Calculated properties

rhombohedral thallium bismuth ditelluride (TlBiTe<sub>2</sub>) (R-3m) by DFT-r2SCAN → theoretical density 7.78 g cm⁻³, energy relative to competing phases -40 meV atom⁻¹, cohesive energy 2.58 eV per atom; vs expt.: density = 8.06 g/cm³
orthorhombic KAg(CO<sub>3</sub>)F (Ima2) by r2SCAN linear response, mean field → Néel temperature in the mean-field approximation (linear response) 163 K
tetragonal LiRuBrF<sub>5</sub> (P4/n) by r2SCAN+rVV10 → theoretical density 3.72 g cm⁻³, energy relative to competing phases 39 meV atom⁻¹, cohesive energy 3.84 eV per atom
cubic Tl<sub>2</sub>Pb<sub>2</sub>Te<sub>3</sub> (I2<sub>1</sub>3) by DFT-HSE06 → calculated E<sub>g</sub>^dir 1.09 eV
Sc3V2F15 (P2/m) by r2SCAN+U → maximum local magnetic moment 1.54 μ_B, μ<sub>0M</sub> 0.00 T, min(E<sub>non</sub>-FM) − E<sub>FM</sub> -8 meV per magnetic atom
rhombohedral lead ferrotantalate (Pb<sub>2</sub>FeTaO<sub>6</sub>) (R3) by DFT-r2SCAN → net spin moment 0.0 μ_B/atom
tetragonal Sr<sub>2</sub>ZnO<sub>2</sub>Br<sub>2</sub> (I4/mmm) by r2SCAN+rVV10 → bulk modulus K 50 GPa
monoclinic tin dibromide (SnBr<sub>2</sub>) (P2<sub>1</sub>/m) by r2SCAN+rVV10 → theoretical density 4.50 g cm⁻³, cohesive energy 2.93 eV per atom; vs expt.: SnBr2 (Pnma): density = 4.92 g/cm³, cohesive energy = 2.71 eV per atom (heats of formation)
CsTa(AsO4)2 (C2/m) by DFT-HSE06 → calculated band gap 4.9 eV
trigonal Fr<sub>2</sub>MnFeCl<sub>6</sub> (P-3m1) by r2SCAN+U+rVV10 → theoretical density 4.54 g cm⁻³, energy relative to competing phases -1 meV atom⁻¹
monoclinic BaSrTiO<sub>4</sub> (C2/m) by DFT-r2SCAN → theoretical density 4.81 g cm⁻³, cohesive energy 6.11 eV per atom
cubic HfRh<sub>3</sub> (Pm-3m), non-spin-polarized by DFT-r2SCAN → theoretical density 13.47 g cm⁻³, cohesive energy 6.45 eV per atom, density of states at the Fermi energy 0.802 per eV per atom
monoclinic sulfur(II) fluoride (SF<sub>2</sub>) (C2) by r2SCAN+D4 → theoretical density 2.13 g cm⁻³
zircon-type ScVO4 (I41/amd) by DFT-PBE → net spin moment 0.0 μ_B/atom
orthorhombic tin(IV) oxide (SnO<sub>2</sub>) (Cmmm) by DFT-HSE06 → calculated E<sub>g</sub>^dir 1.60 eV, theoretical density 6.41 g cm⁻³, energy relative to competing phases 243 meV atom⁻¹; vs expt.: SnO2 (P42/mnm): band gap = 3.6 eV (bulk); SnO2 (tetragonal, P42/mnm): density = 7 g/cm³
ZrI2 (P-1) by r2SCAN+D3 → volume per atom 33 A^3/atom; vs expt.: ZrI2 (P21/m): volume = 31.61 Å³/atom (diffraction)
cubic ordered Hf<sub>0.5</sub>Zr<sub>0.5</sub>Fe<sub>2</sub> (F-43m) by DFT-r2SCAN → theoretical density 9.29 g cm⁻³, cohesive energy 5.34 eV per atom, density of states at the Fermi energy 0.548 per eV per atom
hexagonal W<sub>2</sub>Os<sub>3</sub>Be (P6<sub>3</sub>/mmc) by DFT-r2SCAN → net spin moment 0.0 μ_B/atom
Pd2PbSn3 (Fmm2) by DFT-PBEsol → theoretical density 10.13 g cm⁻³, density of states at the Fermi energy 0.46 per eV per atom
orthorhombic La<sub>4</sub>O<sub>4</sub>Se<sub>3</sub> (Amm2) by r2SCANh → net spin moment 0.0 μ_B/atom
Li2RhCd (F-43m) by DFT-r2SCAN → net spin moment 0.0 μ_B/atom
tetragonal Li<sub>2</sub>CuAlP<sub>2</sub> (P-4m2) by r2SCAN+rVV10 → volume per atom 15 A^3/atom
BaAg4TeSe2 (R-3m) by r2SCAN+rVV10 → bulk modulus K 54 GPa
monoclinic Fe<sub>2</sub>O(PO<sub>4</sub>) (C2/c) by r2SCANh → r2SCANh band gap 0.35 eV